DFT results

compound  space group  case  functional  remark  result  expt.
LaTiO3  Pnma  on the lattice of LaLuO3  DFT-PBEsol  -  density of states within about 0.4 eV of the Fermi level 0.532 states/eV per atom  -
trigonal Al3In3N4P2  No. 156  at 9 GPa  vdW-DF-cx  -  density of states within about 0.4 eV of the Fermi level 0.092 states/eV per atom  -
CuO  -  sheet  RPBE  -  density of states within about 0.4 eV of the Fermi level 0.492 states/eV per atom  -
L10 PtCo  -  no spin  DFT-r2SCAN  -  density of states within about 0.4 eV of the Fermi level 2.064 states/eV per atom  -
monoclinic CrPdO2  No. 12  +2% biaxial strain in the (001) plane, other dimensions held  DFT-PBEsol  -  density of states within about 0.4 eV of the Fermi level 0.335 states/eV per atom; largest spin moment on one atom 2.592 μB; energy relative to the unstrained cell 8.475 meV/atom; mean in-plane stress, positive in tension 6.469 GPa  CrPdO2 (R-3m): ordered moment = 2.2 μB (for Cr, at 2 K, by neutron diffraction, on a single crystal)
rhombohedral In7Ni4Sb  No. 160  +1.2% biaxial strain in the (0001) plane  DFT-PBE  -  density of states within about 0.4 eV of the Fermi level 0.465 states/eV per atom; energy relative to the unstrained cell 1.850 meV/atom; mean in-plane stress, positive in tension 1.302 GPa  -
orthorhombic ReMoW2S8  No. 44  -3.6% uniaxial strain along [100]  PBE+D3(BJ)  -  density of states within about 0.4 eV of the Fermi level 0.204 states/eV per atom; energy relative to the unstrained cell 15.31 meV/atom; uniaxial stress, positive in tension -8.401 GPa  -
NiO  -  atomically thin sheet, on the lattice of SnO  DFT-PBE  -  density of states within about 0.4 eV of the Fermi level 1.002 states/eV per atom; spin polarisation near the Fermi level -25.38 %; largest spin moment on one atom 0.529 μB  -
TiAl5  P-3m1  -  WC  -  density of states within about 0.4 eV of the Fermi level 0.536 states/eV per atom  -
monoclinic Ti2WHfO8  No. 8  +1.5% uniaxial strain along [010]  DFT-PBEsol  -  density of states within about 0.4 eV of the Fermi level 0.326 states/eV per atom; energy relative to the unstrained cell 2.449 meV/atom; uniaxial stress, positive in tension 4.596 GPa  -
orthorhombic NiBiO2S  No. 25  -  rev-vdW-DF2  -  density of states within about 0.4 eV of the Fermi level 0.432 states/eV per atom  -
monoclinic Ni3Rh4Fe7  No. 6  -  DFT-PBEsol  -  density of states within about 0.4 eV of the Fermi level 1.152 states/eV per atom; spin polarisation near the Fermi level 2.30 %; largest spin moment on one atom 2.561 μB  -
orthorhombic NiPdPtFe  No. 25  +3.6% biaxial strain in the (001) plane  DFT-PBE  -  density of states within about 0.4 eV of the Fermi level 1.007 states/eV per atom; spin polarisation near the Fermi level -55.51 %; largest spin moment on one atom 3.211 μB; energy relative to the unstrained cell 20.58 meV/atom; mean in-plane stress, positive in tension 6.332 GPa  -
tetragonal Cd3Sn5O8  No. 99  -  rev-vdW-DF2  -  density of states within about 0.4 eV of the Fermi level 0.236 states/eV per atom  -
hexagonal Nb4C3Hf  No. 194  +3% biaxial strain in the (0001) plane, other dimensions held  DFT-PBEsol  -  density of states within about 0.4 eV of the Fermi level 0.638 states/eV per atom; energy relative to the unstrained cell 38.58 meV/atom; mean in-plane stress, positive in tension 14.97 GPa  -
monoclinic V3TiO8  No. 10  at 15 GPa  vdW-DF-C09  -  density of states within about 0.4 eV of the Fermi level 0.460 states/eV per atom; spin polarisation near the Fermi level 74.75 %; largest spin moment on one atom 1.111 μB  -
monoclinic ZnFeAsCl  No. 8  -2.4% biaxial strain in the (001) plane  PBE+D3(BJ)  doubtful  density of states within about 0.4 eV of the Fermi level 0.709 states/eV per atom  -
Hf2Si4CGe5  P3m1  -  DFT-PBEsol  -  density of states within about 0.4 eV of the Fermi level 0.553 states/eV per atom  -
rhombohedral Ga7Cs  No. 166  -  DFT (LDA)  -  density of states within about 0.4 eV of the Fermi level 0.191 states/eV per atom  -
trigonal HfWSTe3  No. 164  -  DFT-PBE  -  density of states within about 0.4 eV of the Fermi level 0.374 states/eV per atom  -
ScMn6Sn6  P6/mmm  spins alternating (10-11) planes  LDA (VWN)  -  density of states within about 0.4 eV of the Fermi level 1.014 states/eV per atom; largest spin moment on one atom 2.543 μB  ScMn6Sn6 (P6/mmm): ordered moment = 2.15 μB (powder, for Mn, 2 K, neutron diffraction)
tetragonal Ga2FeTe4  No. 111  +2% biaxial strain in the (001) plane  DFT-PBE  -  density of states within about 0.4 eV of the Fermi level 0.389 states/eV per atom; largest spin moment on one atom 3.053 μB; energy relative to the unstrained cell 3.528 meV/atom; mean in-plane stress, positive in tension 0.915 GPa  -
tetragonal VTiO4  No. 119  started as Imm2  DFT-PBEsol  -  density of states within about 0.4 eV of the Fermi level 0.446 states/eV per atom; spin polarisation near the Fermi level 83.60 %; largest spin moment on one atom 0.711 μB; energy relative to the Pmc21 structure -11.99 meV/atom  -
monoclinic TaZrC2  No. 10  -  PBE+rVV10L  -  density of states within about 0.4 eV of the Fermi level 0.272 states/eV per atom  -
rhombohedral MoSiC2  No. 160  -  DFT-r2SCAN  -  density of states within about 0.4 eV of the Fermi level 0.441 states/eV per atom  -
monoclinic In5Ag4Au3  No. 8  -2.25% biaxial strain in the (010) plane  r2SCAN+rVV10  -  density of states within about 0.4 eV of the Fermi level 0.277 states/eV per atom  -
trigonal MoSi2C3  No. 156  +1.5% biaxial strain in the (0001) plane, other dimensions held  DFT-PBEsol  -  density of states within about 0.4 eV of the Fermi level 0.345 states/eV per atom; energy relative to the unstrained cell 8.009 meV/atom; mean in-plane stress, positive in tension 7.610 GPa  -
Mo6Cu7  R-3m  +3% biaxial strain in the (0001) plane, other dimensions held  DFT (LDA)  -  density of states within about 0.4 eV of the Fermi level 0.838 states/eV per atom; energy relative to the unstrained cell 38.91 meV/atom; mean in-plane stress, positive in tension 14.89 GPa  -
rhombohedral Ni3Co2Si10  No. 166  -  DFT (LDA)  -  density of states within about 0.4 eV of the Fermi level 0.191 states/eV per atom  -
monoclinic MoWFe2O8  No. 3  +1.6% biaxial strain in the (010) plane, other dimensions held  DFT-PBE  -  density of states within about 0.4 eV of the Fermi level 0.480 states/eV per atom; spin polarisation near the Fermi level -99.47 %; largest spin moment on one atom 3.634 μB; energy relative to the unstrained cell 5.446 meV/atom; mean in-plane stress, positive in tension 5.117 GPa  -
trigonal Ta2MoWS8  No. 156  -1.5% biaxial strain in the (0001) plane, other dimensions held  DFT (LDA)  -  density of states within about 0.4 eV of the Fermi level 0.319 states/eV per atom  -
TaP4  P4/mmm  -  DFT-PBEsol  doubtful  density of states within about 0.4 eV of the Fermi level 0.354 states/eV per atom  -